{"formula": "WNbS2Se2", "sg": "P-6m2, No. 187", "case": "under uniaxial strain of -1.5% in the [11-20] direction", "xc": "PBE+D3(BJ)", "cell volume per atom [Å3/atom]": 19.0}
{"formula": "CdSiMoO6", "sg": "P312", "xc": "BLYP", "frequency of the lowest Γ-point optical mode (negative values denote imaginary frequencies) [cm^-1]": -49.84}
{"formula": "W2V2Se3Te5", "sg": "P3m1", "case": "on the lattice of W2Mo2Se3Te5", "xc": "LDA", "magnetization M [μB/atom]": 0.12}
{"formula": "sodium nickel dioxide", "sg": "P2_1/c, No. 14", "case": "(001) plane strained biaxially by +1%", "xc": "AM05", "remark": "doubtful", "electronic DOS in a window of about ±0.2 eV centered on the Fermi energy [states/eV per atom]": 0.258, "spin polarization around the Fermi energy [%]": 89.73}
{"formula": "PbSi3C3Sn", "sg": "P3m1, No. 156", "case": "under uniaxial strain of -1.5% in the [11-20] direction", "xc": "rev-vdW-DF2", "theoretical band gap [eV]": 0.00}
{"formula": "ScV2Ru5B2", "sg": "Cmmm", "xc": "PBE", "largest single-site spin moment (m_max) [Bohr magnetons]": 0.000}
{"formula": "SiGe", "sg": "P-6m2, No. 187", "case": "(10-10) plane strained biaxially by -1%", "xc": "MS2", "strain-induced change in total energy [meV/atom]": 2.786, "average in-plane normal stress (+ tensile, − compressive) [GPa]": -2.123}
{"formula": "Au5Sr", "sg": "P6/mmm, No. 191", "xc": "AM05", "cell volume per atom [Å3/atom]": 21.1, "measured": "volume = 21.10 Å³/atom (diffraction)"}
{"formula": "CaSrAsI", "sg": "Pmm2, No. 25", "xc": "PBEsol", "ΔE_f [eV/atom]": -1.16}
{"formula": "Sc2Ge2Te5", "sg": "P-3m1", "case": "P-3m1 order with 43% unlike pairs", "xc": "rev-vdW-DF2", "ΔE_f [eV/atom]": -0.69}
{"formula": "V2S3Se", "case": "two-dimensional structure, +2% in-plane biaxial strain", "xc": "r2SCAN", "magnetization M [μB/atom]": 0.33}
{"formula": "Al4P3As", "sg": "Amm2, No. 38", "xc": "PBE", "static k value": 10.7}
{"formula": "PbCaHf2O6", "sg": "I-42m", "xc": "r2SCAN", "lattice parameter a [Å]": 5.673, "c-axis lattice parameter [Å]": 8.259, "theoretical density [g/cm³]": 8.749, "mean distance to the closest neighbouring atom [Å]": 2.165}
{"formula": "TiMoW2Si5", "sg": "Cm, No. 8", "xc": "rev-vdW-DF2", "remark": "doubtful: it includes the strain energy of another functional's geometry", "ΔE_f [eV/atom]": -0.27}
{"formula": "GaSb", "sg": "Fm-3m", "xc": "PBEsol", "ΔE_f [eV/atom]": 0.01, "measured": "GaSb (F-43m): formation enthalpy = -0.217 eV per atom"}
{"formula": "B1 zirconium(III) nitride", "case": "(001) plane strained biaxially by +2%", "xc": "r2SCAN", "electronic DOS in a window of about ±0.2 eV centered on the Fermi energy [states/eV per atom]": 0.336, "avg. Fermi velocity v_F [10⁵ m/s]": 10.01, "strain-induced change in total energy [meV/atom]": 17.44, "average in-plane normal stress (+ tensile, − compressive) [GPa]": 11.03}